| crystal | symmetry | case | functional | calculated energy gap [eV] | expt. |
|---|---|---|---|---|---|
| ScGaAlN3 | #107 | - | DFT-PBEsol | 0.70 | - |
| cubic Li3Bi | #225 | - | GW (G0W0@PBE) | 0.84 | band gap = 0.7 eV (thermal gap) |
| Sr2PbO3 | #71 | - | r²SCAN+rVV10 | 0.00 | - |
| zinc-blende ZnS | F-43m | +3% uniaxial strain along [001] | TASK | 3.80 | unstrained ZnS (zincblende, F-43m): band gap = 3.85 eV (19 K, measured value quoted from literature) |
| Li2CN2 | #139 | - | GW (G0W0@PBEsol) | 5.94 | - |
| SrMg2Sb2 | P-3m1 | - | HSE06@PBE | 1.48 | - |
| cubic CdF2 | - | - | HSE06@PBE | 5.09 | band gap = 8.0 eV (approximate value) |
| CaGaSiH | P3m1 | - | HSE06+D3(BJ) | 0.63 | - |